Calculated properties

Q: What does r²SCAN+rVV10 give for Hf2Ti2Se3S5 (P1)?
A: The density is 5.349 g/cm³, the mean distance to the nearest neighbour is 2.483 Å, the lattice constant a is 6.186 Å, the lattice constant b is 6.944 Å, the lattice constant c is 6.967 Å and the mean distance from S to its 3 nearest neighbours is 2.490 Å.

Task: estimate the HSE06 hybrid DFT result for TaMo2C (P63/mmc).
Answer: density of states within about 0.2 eV of the Fermi level 0.553 states/eV per atom

Task: estimate the r²SCAN+D3(BJ) result for LuSbI6 (C2) (+1% biaxial strain in the (001) plane).
Answer: volume 42.6 Å³ per atom

Task: estimate the DFT-LDA result for Pb5Ge3Si2 (R3m).
Answer: calculated band gap 0.00 eV

Q: What does DFT-LDA give for CsNaMgSe2 (I-4m2)?
A: The energy of formation is -1.30 eV per atom.

Q: What does DFT (PBEsol) give for SrZnSb (C2/m) (remark: without LO-TO splitting)?
A: The top optical phonon is 184 cm⁻¹.

Q: What does PBE0 give for Ca2AlNO2 (Cmc21)?
A: The volume is 14.7 Å³ per atom.

Task: estimate the mBEEF result for CsAgC2 (C2/m).
Answer: calculated band gap 2.79 eV

Q: What does PET-OMAD-S (machine-learned potential) give for W3Ta2Mo7 (Immm)?
A: The energy of formation is -0.09 eV per atom.

Task: estimate the PET-OMat-S (machine-learned potential) result for Ga2AlPTe3 (Cm).
Answer: volume 28.6 Å³ per atom

Q: What does HISS give for Ga5SbAs4 (I-4m2)?
A: The calculated band gap is 1.41 eV.

Q: What does r2SCAN meta-GGA give for Sn3Si7 (I-4m2) (ε_[110] = +3%, uniaxial)?
A: The energy relative to the unstrained cell is 6.394 meV/atom and the uniaxial stress, positive in tension is 2.928 GPa.

Q: What does optB86b-vdW give for Hf6PtAl2 (P-62m)?
A: The density of states within about 0.2 eV of the Fermi level is 0.864 states/eV per atom.

Q: What does DFT (PBEsol) give for Mo (Im-3m) (+0.8% biaxial strain in the (110) plane)?
A: The density of states within about 0.2 eV of the Fermi level is 0.628 states/eV per atom, the mean Fermi velocity is 7.864 10⁵ m/s, the Drude plasma energy (mean over directions) is 8.719 eV, the resistivity times mean free path, ρλ (mean over directions) is 5.963 10⁻¹⁶ Ω m², the energy relative to the unstrained cell is 3.024 meV/atom and the mean in-plane stress, positive in tension is 3.729 GPa.
As measured, Mo (Im-3m) has a product of resistivity and mean free path of 7.7 10⁻¹⁶ Ω m² (film, 295 K, by Fuchs' model, Fuchs-Sondheimer fit of resistivity against thickness). As measured, unstrained Mo (Im-3m) has a plasma energy of 7.46 eV (Drude fit by eye to infrared optical constants).

Task: estimate the optPBE-vdW result for Be2CdZn3Te6 (P3m1) (+3% shear strain between [1-100] and [11-20]).
Answer: energy relative to the unstrained cell 1.882 meV/atom and shear stress 0.704 GPa

Task: estimate the HSE12 result for SrHg3Ga (I4mm) (on the lattice of SrZn3Ga).
Answer: density of states within about 0.2 eV of the Fermi level 0.299 states/eV per atom

Q: What does BLYP+D3 give for LuFCl2 (C2/c)?
A: The calculated band gap is 4.63 eV.

Task: estimate the r²SCAN+rVV10 result for Sr2Sn4Te5S (C2/m) (remark: doubtful: it includes the strain energy of another functional's geometry).
Answer: energy of formation -0.87 eV per atom

Task: estimate the PET-MAD-S 1.6 (machine-learned potential) result for WTiSn2S8 (C2/m).
Answer: shear modulus (Hill average) 26.84 GPa, Young's modulus (Hill average) 65.72 GPa, Poisson's ratio (Hill average) 0.225, longitudinal speed of sound in a polycrystal 4.102 km/s, transverse speed of sound in a polycrystal 2.445 km/s and elastic Debye temperature 286.0 K

Q: What does TM give for LaMnGe (P4/nmm)?
A: The energy of formation is -0.54 eV per atom.

Task: estimate the r2SCAN meta-GGA result for Sc2AuAl3 (Pmm2).
Answer: volume 18.4 Å³ per atom

Q: What does PET-MAD-S 1.6 (machine-learned potential) give for La2Rh2Ag (P2/m) (biaxial ε∥ = +2.4%, (001) plane) (remark: without LO-TO splitting)?
A: The top optical phonon is 168 cm⁻¹.

Q: What does PET-OMAD-S (machine-learned potential) give for D03 Mg3Y (remark: without LO-TO splitting)?
A: The top optical phonon is 240 cm⁻¹.

Task: estimate the PET-OMAD-S (machine-learned potential) result for KLuS2 (R-3m) (remark: without LO-TO splitting).
Answer: top optical phonon 245 cm⁻¹
In the lab, KLuS2 (R-3m) shows a highest zone-centre phonon of 287 cm⁻¹ (single crystal, 300 K, Raman).

Task: estimate the SOGGA11 result for InGaAl4N5As (Cm).
Answer: volume 12.9 Å³ per atom

Q: What does MACE-MPA-0 (machine-learned potential) give for HfCrAg (P4/nmm)?
A: The elastic constant C44 is 26.69 GPa, the Poisson's ratio (Hill average) is 0.366, the longitudinal speed of sound in a polycrystal is 3.696 km/s, the transverse speed of sound in a polycrystal is 1.698 km/s and the elastic Debye temperature is 221.0 K.

Q: What does DFT-LDA give for InAl2GaAsBi3 (Pm) (2 GPa)?
A: The calculated band gap is 0.00 eV.

Task: estimate the DFT (PBEsol) result for CsRbLi4BiSb (Pmm2) (8 GPa) (remark: without LO-TO splitting).
Answer: top optical phonon 466 cm⁻¹

Task: estimate the MACE-MPA-0+D3(BJ) (machine-learned potential) result for BeZn3Se4 (P-4m2).
Answer: volume 21.2 Å³ per atom

Q: What does r2SCAN meta-GGA give for Sc2NiAl8 (P4/mmm)?
A: The density is 3.350 g/cm³, the mean distance to the nearest neighbour is 2.673 Å, the lattice constant a is 4.113 Å, the lattice constant c is 10.68 Å and the mean distance from the Sc site to its 12 nearest neighbours is 2.887 Å.

Task: estimate the r²SCAN+D3(BJ) result for Se4O9 (R-3) ((0001) plane strained biaxially by -3%, remaining dimensions unchanged).
Answer: energy relative to the unstrained cell 9.235 meV/atom and mean in-plane stress, positive in tension -4.915 GPa

Q: What does DFT (PBEsol) give for Rb2InBiI6 (R-3)?
A: The lowest optical phonon at the zone centre (negative if imaginary) is 22.61 cm⁻¹.